First-principles data

crystal, space group, system, functional, remark, result, lab value
Sr2CdAu, #38, on the lattice of Sr2MgAu, DFT (PBEsol), -, mean density of states in a window of roughly ±0.2 eV centred on EF 0.668 states/eV per atom; mean carrier speed at the Fermi energy 4.292 10⁵ m/s; polarization-averaged intraband plasma energy 3.755 eV; directionally averaged resistivity–mean free path product 20.26 10⁻¹⁶ Ω m², -
In6P4SbAs, #8, -, PET-MAD-S 1.6+D3(BJ) (machine-learned potential), -, B0 61 GPa, -
YIrH6, #166, -, r2SCAN meta-GGA, -, mean atomic volume 8.4 Å^3/atom, -
SnPtS2SeTe, #8, -, r2SCAN+D3(BJ), -, calculated band gap 0.27 eV, -
CdPbAs2, #122, -, r2SCAN meta-GGA, -, mean atomic volume 30.0 Å^3/atom, -
L12 Fe3Ge, -, -, N12-SX, -, mean density of states in a window of roughly ±0.2 eV centred on EF 0.377 states/eV per atom; spin polarization near the Fermi level -0.49 %; largest local magnetic moment (spin contribution) 2.552 μB, "ordered moment 2.2 μB (for Fe, magnetization and Mossbauer spectroscopy)"
SrNiSi2, #166, -, optB86b-vdW, -, formation energy per atom -0.57 eV/atom, -
rhombohedral WS2, -, +3% shear strain between [1-100] and [11-20], GFN1-xTB (tight binding), -, strain energy per atom 3.997 meV/atom; τ 2.518 GPa, -
MgNiO2, I41/amd, +1% biaxial strain in the (001) plane, r2SCAN meta-GGA, not the ground state, magnetization M 0.50 μB/atom, -
Ti10PbSi, C2/m, -, DFT (PBEsol), doubtful: it relaxed to a cell whose proportions differ from the given one's by over 8%, mean atomic volume 16.6 Å^3/atom, -
Ru5Ge, P-3m1, -, HSE06 hybrid DFT, -, calculated band gap 0.00 eV, -
Ba3SrNb2O9, P-3m1, -1.5% biaxial strain in the (10-10) plane, HSE06 hybrid DFT, without LO-TO splitting, highest Γ-point phonon frequency 859 cm⁻¹, -